First-principles data

## gamma-Nb4N3 (No. 139), uniaxially strained by +1.5% along [110]
GGA-PBEsol results
volume: 11.7 Å³ per atom

## C4H4GaI3N2 (No. 2), biaxial ε∥ = +0.8%, (001) plane
HSE06+D3(BJ) results
calculated smallest direct gap: 3.359 eV

## Cu2HgSiS2TeSe (No. 1), ε_biax = -4.5% in the (001) plane, all other strains zero
r²SCANh results
calculated band gap: 1.44 eV

## SnPt4S3Se7 (P3m1), -2.25% biaxial strain in the (0001) plane
vdW-DF3-opt1 results
remark: doubtful: the result may owe much to the strain of another method's geometry
calculated band gap: 0.36 eV

## Y3MnO (yttrium manganese oxide) (No. 127)
PET-OMat-S (machine-learned potential) results
bulk modulus: 68 GPa

## La2Rh4NiAs3 (lanthanum rhodium nickel arsenide) (No. 115)
HSE results
net magnetic moment: 0.08 μB per atom

## intermetallic Ni3PdPt4Sn4 (No. 8)
GGA-PBEsol results
formation energy: -0.31 eV per atom

## LuCuO3 (lutetium copper oxide) (No. 57), strained +2.25% in shear between [010] and [001]
GGA-PBEsol results
remark: doubtful
mean electron effective mass: 3.76 electron masses

## intermetallic YPdGa (No. 189)
AM05 results
remark: doubtful
density of states within about 0.2 eV of the Fermi level: 0.667 states/eV per atom

## Ca2Co3NiSi4 (C222)
PET-OMat-S (machine-learned potential) results
lowest optical phonon at the zone centre (negative if imaginary): 144.1 cm⁻¹

## InSb3Al4N8 (No. 160)
r²SCAN results
density: 5.090 g/cm³
mean distance to the nearest neighbour: 1.979 Å
lattice constant a: 3.205 Å
lattice constant c: 77.03 Å
mean distance from the Sb site to its 4 nearest neighbours: 2.369 Å

## SbPOCl8 (No. 62), pressurized to 1.5 GPa
N12-SX results
calculated smallest direct gap: 3.343 eV

## Hg4MnSe4Te (No. 82)
r²SCAN results
volume: 29.6 Å³ per atom

## A15 V3Sn
r²SCAN results
volume: 15.0 Å³ per atom
expt.: volume 15.39 Å³/atom (diffraction)

## intermetallic Pt2CuAl (No. 10), uniaxially strained by -2% along [001]
AM05 results
density of states within about 0.2 eV of the Fermi level: 0.480 states/eV per atom
mean Fermi velocity: 4.990 10⁵ m/s

## ZrTeSe4 (No. 12)
GW (G₀W₀@HSE06) results
calculated smallest direct gap: 1.072 eV